Calculated properties

PBE0@PBE run on K2SeO (P6_3mc), +1.6% uniaxial strain along [0001], other dimensions held finished: theoretical energy gap = 2.91 eV
r2SCAN run on Bi3SbTe6, sheet, +3% biaxial strain in its plane finished: electron affinity χ = 4.69 eV
SevenNet-0 (machine-learned potential) run on ordered AgI0.5Br0.5 (P4/mmm) finished: enthalpy of formation = -0.13 eV/atom
PBE+D3(BJ) run on CdIn2Se4 (I-42m) (remark: doubtful: it includes the strain energy of another functional's geometry) finished: enthalpy of formation = -0.54 eV/atom
LDA run on thortveitite-type indium disilicate, -1.5% biaxial strain in the (100) plane finished: d_max from In to its first coordination shell = 2.209 Å, lattice strain perpendicular to the (100) planes = 1.395 %
PBE+D3(BJ) run on Bi3SbS3Te3 (R3m), -1% uniaxial strain along [1-100] finished: hole eff. mass (directional harmonic avg.) = 0.288 m_e, strain energy = 0.538 meV per atom, uniaxial stress σ (positive in tension) = -0.581 GPa
LDA run on NaH (Fm-3m), +0.5% biaxial strain in the (001) plane finished: strain energy = 0.171 meV per atom, average of the two in-plane principal stresses (tension taken as positive) = 0.368 GPa
PBEsol run on Mg6ZnO7 (R-3m) (remark: without LO-TO splitting) finished: highest-frequency Γ mode without LO–TO splitting = 682 cm-1
r2SCAN run on ordered TlCl0.5I0.5 (R-3m), on the lattice of K2ClI finished: theoretical energy gap = 2.35 eV
SevenNet-0 (machine-learned potential) run on ZrW2MoN4 (P2/m), +0.8% uniaxial strain along [100] finished: strain energy = 0.705 meV per atom, uniaxial stress σ (positive in tension) = 2.679 GPa
MACE-MPA-0 (machine-learned potential) run on Rh2CoPtAl4 (Cmmm) finished: enthalpy of formation = -0.93 eV/atom
MACE-MPA-0 (machine-learned potential) run on ordered Li0.25Na1.75O (C2/m) finished: enthalpy of formation = -1.28 eV/atom
Stillinger-Weber (force field) run on 8H-zinc sulfide (P6_3mc) finished: average volume per atom = 19.7 Å³/atom [measured: volume = 19.71 Å³/atom (8-layer polytype, diffraction)]
optB88-vdW run on stishovite (SiO2) (P42/mnm) finished: theoretical energy gap = 5.38 eV [measured: optical gap = 8.75 eV (single crystal, 290 K, optical absorption threshold)]
PBEsol run on TaNbW2Mo2 (Amm2), +1.6% biaxial strain in the (100) plane, other dimensions held finished: average nearest-neighbour interatomic distance = 2.739 Å, shortest Mo–neighbor distance in the first coordination shell = 2.713 Å, d_max from Mo to its first coordination shell = 3.262 Å
PBE run on Hg4ZnS5 (R3m), -0.8% biaxial strain in the (10-10) plane finished: average volume per atom = 25.3 Å³/atom
PBE run on HfNbSi2 (Pmmm) finished: average volume per atom = 16.7 Å³/atom
MEAM (force field) run on osbornite (titanium nitride), +3% biaxial strain in the (110) plane (remark: without LO-TO splitting) finished: highest-frequency Γ mode without LO–TO splitting = 539 cm-1
r2SCAN run on CaAl2ZrO6 (R32) finished: hole eff. mass (directional harmonic avg.) = 1.015 m_e
PBE+D3(BJ) run on TaMoS4 (P-6m2), at 1.5 GPa finished: N(E) within ~0.2 eV of EF = 0.392 states/eV per atom
PBEsol run on vacancy-ordered double perovskite Rb2HfCl6 (Fm-3m) finished: Hill shear modulus = 8.19 GPa, aggregate Young's modulus Y (VRH) = 20.76 GPa, c11 = 23.41 GPa, c12 = 10.65 GPa, c44 = 9.67 GPa
rev-vdW-DF2 run on GeZnO2 (P4mm), at 6 GPa finished: unit cell dimension a = 3.728 Å, c = 3.624 Å, crystal density = 5.604 g/cm³, average nearest-neighbour interatomic distance = 2.003 Å
PBE run on CaLaLi4Ge4 (C2/m) finished: crystal density = 4.038 g/cm³, average nearest-neighbour interatomic distance = 2.689 Å, unit cell dimension a = 12.18 Å, cell length b = 4.240 Å, c = 8.436 Å, cell angle beta (conventional cell) = 110.2 deg
PBEsol run on Li2CdPb (Fm-3m), on the lattice of Li2CdSb finished: N(E) within ~0.2 eV of EF = 0.321 states/eV per atom